DFT results

We ran PBEsol on Co5Ni (P2/m) (-1.5% biaxial strain in the (001) plane) and found that its atomic volume is 10.1 Å3/atom.
We ran MACE-MPA-0 (machine-learned potential) on Ga2AlAs3 (P3m1) and found that its atomic volume is 23.5 Å3/atom.
We ran PET-MAD-S 1.6 (machine-learned potential) on Mg6SeTe5 (P-3m1) and found that its atomic volume is 25.3 Å3/atom.
When Ti4AlN3 (P63/mmc) is calculated with PET-OMat-S (machine-learned potential), the atomic volume is 11.4 Å3/atom. Experiment gives Ti4AlN3 (P63/mmc) a volume of 11.33 Å³/atom (diffraction).